{"formula": "Rb3KSr3Bi(CO3)4SF3", "sg": "Pmm2, no. 25", "xc": "rev-vdW-DF2", "cell volume per atom [Å3/atom]": 17.2}
{"formula": "CuNb3O8", "sg": "P-1, no. 2", "xc": "DFT-PBEsol", "cell volume per atom [Å3/atom]": 13.6, "observed": "CuNb3O8 (P21/c): volume = 11.67 Å³/atom (diffraction)"}
{"formula": "NaPtRhO4", "sg": "Pmmn", "xc": "DFT (r2SCAN)", "cell volume per atom [Å3/atom]": 12.9}
{"formula": "Sr3TiNb4O15", "sg": "Pc, no. 7", "xc": "r²SCAN+rVV10", "cell volume per atom [Å3/atom]": 13.3}